SevenNet-0+D3(BJ) (machine-learned potential) predicts that C28F14O6 in P21/c has an average volume per atom of 13.4 Å3/atom. PBEsol gives C14 Laves phase TiCr2 (pressure: 3 GPa) an average volume per atom of 12.8 Å3/atom. Measurements on TiCr2 (P63/mmc) at ambient pressure find a volume of 14.05 Å³/atom (diffraction). r²SCAN gives Mn5Si3 in P63/mcm ((0001)-plane biaxial strain: -0.5%) an average volume per atom of 10.9 Å3/atom. Experiment gives unstrained Mn5Si3 (P63/mcm) a volume of 12.38 Å³/atom (diffraction). SevenNet-l3i5+D3(BJ) (machine-learned potential) gives RbScGaF7 in Immm an average volume per atom of 13.7 Å3/atom. rev-vdW-DF2 predicts that ordered MoS0.5Te1.5 in Pm has an average volume per atom of 23.9 Å3/atom. PET-OMat-S (machine-learned potential) predicts that TiPtSi in P-62m has an average volume per atom of 15.0 Å3/atom. PET-MAD-S 1.6 (machine-learned potential) gives PbSnSeTe in P2/m an average volume per atom of 31.4 Å3/atom. rVV10 gives C10H8N2O2Se in P-1 an average volume per atom of 10.3 Å3/atom. HSE06 gives CaNb2S6 in C2/m (-3% uniaxial strain along [100]) an average volume per atom of 24.1 Å3/atom. MACE-MPA-0 (machine-learned potential) gives IrMn7 in Fm-3m an average volume per atom of 11.8 Å3/atom. r²SCAN predicts that ordered CdS0.8Se0.2 in I4/m (+1% strain applied along the [001] axis) has an average volume per atom of 21.0 Å3/atom. PBEsol gives Ir2PtCu in P4/mmm an average volume per atom of 13.7 Å3/atom. PET-MAD-S 1.6 (machine-learned potential) gives ordered Mg0.25Zn0.75CN2 in R-3m an average volume per atom of 10.6 Å3/atom. PET-OMAD-S (machine-learned potential) predicts that MgCd5Se6 in C222 has an average volume per atom of 27.8 Å3/atom. PBEsol predicts that Sc2Zr3N4 in P-3m1 has an average volume per atom of 12.9 Å3/atom. LDA gives ordered YSc0.5Al0.5N2 in C2/m an average volume per atom of 11.8 Å3/atom. PBEsol predicts that Mg3Cd2ZnSe6 in P-4m2 has an average volume per atom of 26.1 Å3/atom. PBEsol gives Zr2N2Te in Immm ((001)-plane biaxial strain: +3%) an average volume per atom of 19.9 Å3/atom. HSE06 gives CuGaTeS in Cc an average volume per atom of 22.9 Å3/atom. PBEsol gives Pt2NiAl4 in R-3m an average volume per atom of 14.7 Å3/atom. GFN1-xTB (tight binding) predicts that SnSi2 in I4/mmm has an average volume per atom of 16.7 Å3/atom. r²SCAN gives ordered Hf0.25Ti0.75Si0.5Ge0.5 in Pm (+1% strain applied along the [001] axis) an average volume per atom of 16.0 Å3/atom. PET-OMat-S (machine-learned potential) gives CaTaNbRu3 in I4/mmm an average volume per atom of 17.5 Å3/atom. PBEsol gives Lu3In3Se2S4 in P1 an average volume per atom of 24.6 Å3/atom. PBEsol predicts that Sc2OsPd in P4/mmm has an average volume per atom of 16.6 Å3/atom. HSE06 gives HAlSO5 in C2/c an average volume per atom of 9.7 Å3/atom. PET-OMat-S (machine-learned potential) predicts that Zr6CN4O in C2 (-1.5% biaxial strain in the (001) plane) has an average volume per atom of 12.1 Å3/atom. MACE-MPA-0 (machine-learned potential) gives Cs2CuCl3Br in I4mm an average volume per atom of 33.9 Å3/atom. r²SCAN predicts that PbSiGe2 in Pmm2 ((001)-plane biaxial strain: +0.75%) has an average volume per atom of 26.4 Å3/atom. r²SCAN gives AgCNSe in Pnnm ((010)-plane biaxial strain: -1.2%) an average volume per atom of 21.9 Å3/atom. PBEsol predicts that TiRu5Al4 in P4/mmm has an average volume per atom of 13.4 Å3/atom. BEEF-vdW predicts that Pt3CuSi6 in R-3m has an average volume per atom of 16.2 Å3/atom.